Computed values

LDA predicts that the (010) surface of ZrTiSi4 (Amm2) (5.4 Å film) has an electron work function of 4.6 eV.
optB88-vdW gives the (110) facet of iridium ditelluride (IrTe2) (No. 12) (9.3 Å film) an electron work function of 5.1 eV. Experiment gives IrTe2 (P-3m1) a work function of 5.3 eV (single crystal, (001) face, 298 K, photoemission secondary-electron edge).
PBEsol predicts that the (100) facet of Ge2Si2TiZr (No. 5) (6.6 Å film) has an electron work function of 4.1 eV.
PBEsol gives the (100) surface of HfTiCSi (Pmn21) (7.6 Å film) an electron work function of 3.3 eV.
WC gives the (100) facet of LaOs2Si2 (No. 139) (8.4 Å film) an electron work function of 4.0 eV.
LDA predicts that an isolated sheet of carbon (C) (No. 69) (4 layers) has an electron work function of 4.6 eV. When C (graphene monolayer, P63/mmc) is measured, the work function is 4.65 eV (monolayer, ultraviolet photoemission spectroscopy).
PW91 predicts that a (001) slab of scandium antimonide (ScSb) (about 12 Å thick) has an electron work function of 4.3 eV.
PBE gives the (100) facet of FeSi2V (No. 4) (13.7 Å film) (remark: doubtful) an electron work function of 3.7 eV.
PBEsol+U gives Sn_Bi in a sheet of Bi2MnTe4 (25% Sn) (remark: doubtful) an electron work function of 4.8 eV.
PBE gives the (100) surface of VReSi4 (C2/m) (11.5 Å film) an electron work function of 4.4 eV.
LDA predicts that the (110) facet of AgAl2Co (No. 123) (4.1 Å film) has an electron work function of 4.7 eV.
r²SCAN predicts that the (10-11) facet of platinum diarsenide (PtAs2) (No. 164) (15.7 Å film) has an electron work function of 4.8 eV.